Simulation summary

We ran TM on K2CaZnSTe2 in Cm and found that its average electron effective mass is 0.27 m_e.
When PtCl3I in C2/m (+2.4% biaxial strain in the (001) plane) is calculated with rVV10 (remark: without LO-TO splitting), the maximum zone-center phonon frequency (no LO-TO splitting) is 308 cm^-1.
When w-BN in P63mc (+1% biaxial strain in the (11-20) plane) is calculated with PET-OMat-S (machine-learned potential), the volume per atom is 6.1 Å³ per atom. In the lab, unstrained BN (F-43m) shows a volume of 5.91 Å³/atom (diffraction).
When Ba2Ca4Sr3Mg3 in C2/m is calculated with PET-MAD-S 1.6 (machine-learned potential), the bulk modulus K is 15 GPa.